DFT results

r²SCAN gives Be2GeO4 [I-4] a formation energy of -2.4 eV per atom.
r2SCAN+D4 gives Y3N2F2 [R-3m] a width of the clear window above the lowest plasmon of 1.27 eV, a width of the hyperbolic range of photon energy of 1.26 eV, a chroma C* of 30, a lightness L* of 66, a redness a* of -2 and a yellowness b* of 29.
r2SCAN+rVV10 gives the (001) Cs2CdGeTe4 surface [C2/c] an ionization potential of 4.1 eV.
r²SCAN gives Li11Ga2Al7 [R-3m] a bulk modulus of 43 GPa.
r2SCAN+rVV10 gives MgCoGa2 [I4/mmm] (remark: the magnetic order is undecided) a net magnetic moment of 0.0 μB per atom.
r²SCAN predicts that Co3RuB4 [Pm] has a largest atomic moment of 0.71 μB, a magnetisation of 0.00 T, a size of the spin polarisation at Fermi level of 0.00 % and a lead of parallel spins over the best other order of -4 meV per magnetic atom.
r2SCAN+rVV10 predicts that the (001) Sr7Ge5N4 surface [P21/m] has a surface energy of 0.9 J/m².
HSE06 gives Bi4O4SeCl2 [I4/mmm] a net magnetic moment of 0.0 μB per atom.
Measurements on MgAl2S4 (Pnma) find a band gap of 4.14 eV (single crystal, 300 K, optical energy gap). HSE06 predicts that spinel MgAl2S4 has a computed least direct gap of 3.54 eV.
HSE06 gives Mg4B6O12S [I-43m] a computed least direct gap of 7.31 eV.
r²SCAN predicts that Cs2Se2S [Pmc21] has a shear modulus of 7 GPa and a Young's modulus of 17 GPa.
Boltzmann equation in the hybrid HSE06, with Ge's mass set to 47.9 gives TiGe2O6 [P42/mnm] (temperature: 300, grain: 20, mass of: Ge, mass: 47.9) a share of the lattice thermal conductivity that is tunnelling between modes at 300 K by the Boltzmann equation in HSE06, with one element's mass changed of 5.31 %, a share of the heat-carrying phonons' scattering that is by four-phonon collisions at 300 K by the Boltzmann equation in HSE06, with one element's mass changed of 3.9 %, a free path beyond which half of the heat is carried at 300 K by the Boltzmann equation in HSE06, with one element's mass changed of 42.3 nm, a lattice thermal conductivity along a at 300 K by the Boltzmann equation in HSE06, with one element's mass changed of 17.28 W/(m K), a lattice thermal conductivity along b at 300 K by the Boltzmann equation in HSE06, with one element's mass changed of 17.28 W/(m K) and a lattice thermal conductivity along c at 300 K by the Boltzmann equation in HSE06, with one element's mass changed of 23.73 W/(m K).
PBEsol predicts that the (331) TlS surface [Fm-3m] has a work function of 4.5 eV.
r²SCAN predicts that the (11-20) PdBi surface [P63/mmc] has a work function of 4.4 eV.
rev-vdW-DF2 predicts that YGeSi [Cmcm] has a formation energy of -0.6 eV per atom.
r²SCAN predicts that ZrRu3C [Pm-3m] has a shear modulus of 167 GPa and a Young's modulus of 417 GPa.
r2SCAN+rVV10 gives the (001) W5Mo surface [Cmmm] a surface energy of 3.7 J/m².
r2SCAN+U gives Ca5La3Cu8O16 [P4/mmm] a formation energy of -2.2 eV per atom.
r²SCAN gives the (001) surface of BaLa2Th(BO3)4 [P-1] a surface energy of 0.8 J/m².
HSE06 gives MgSnO2F2 [Pmmm] a computed least direct gap of 3.69 eV.
phonons at Γ and the response to a field (r2SCAN+rVV10) gives WSe2 [P63/mmc] (temperature: 600, bands: hse06, carriers: holes, doping: 19) a static permittivity, as AMSET was given it of 11.8 and a polar phonon's effective energy of 33 meV.
r²SCAN predicts that Zr2OsIrSb2 [P-4m2] has a formation energy of -0.8 eV per atom.
r2SCAN+rVV10 predicts that MgHf4S8 [F-43m] has a formation energy of -1.8 eV per atom.
r2SCAN, for the best-conducting or the mean polarisation predicts that NbSe5 [Cmcm] (remark: above a zero of ε1 at 2.07 eV that is too damped to count) has an energy of the lowest plasmon for the best-conducting or the mean polarisation of 7.55 eV.